Simulation summary

Within r²SCAN+rVV10, triclinic Na6O2(O2) (P-1, #2) is found to have a net magnetic moment of 0.0 μB/atom.
Within vdW-DF3-opt2, tetragonal RbIrSi (P4/nmm, #129) is found to have a volume of 29 Å³/atom.
Mg2GeO4 (Pnma) was studied in HSE06, where its formation energy equals -2.4 eV/atom.
Within r²SCAN, shandite-type Rh3Tl2S2 is found to have a phonon-limited resistivity at 300 K of 92 μΩ cm.
Within r²SCAN, corundum-type gallium oxide is found to have a volume of 10 Å³/atom. As measured, Ga2O3 (C2/m) has a volume of 10.44 Å³/atom (273 K, diffraction).
chalcopyrite silver gallium selenide (I-42d, #122) (element: Ag) was studied in r²SCAN, where its lowest frequency by r2SCAN among the optical phonons at the zone's centre and the waves that double the cell equals 25 cm⁻¹.
orthorhombic GeBrF (Aem2, #39) was studied in r²SCAN+D4, where its volume equals 23 Å³/atom.
TeS (P3221) was studied in r²SCAN, where its density equals 4.27 g/cm³, its energy above competing phases equals 54 meV/atom and its cohesive energy equals 2.56 eV/atom.
KZnScTe3 (Cmcm) was studied in r²SCAN (remark: without LO-TO splitting), where its highest zone-center phonon frequency equals 236 cm-1.
Within r²SCAN, for the best-conducting or the mean polarisation, cubic LuYPtAg (F-43m, #216) is found to have an energy of the lowest plasmon for the best-conducting or the mean polarisation of 11.46 eV.
hexagonal Y2IrBr2 (P6_3/mmc, #194) was studied in r²SCAN, where its width of the clear window above the lowest plasmon equals 0.20 eV, its width of the hyperbolic range of photon energy equals 0.50 eV, its chroma C* equals 15, its lightness L* equals 61, its redness a* equals -15 and its yellowness b* equals -1.
Li2HgGeSe4 (Pmn21) was studied in HSE06, where its computed band gap equals 2.0 eV. Experiment gives Li2HgGeSe4 (Pmn21) a band gap of 2.27 eV (orthorhombic).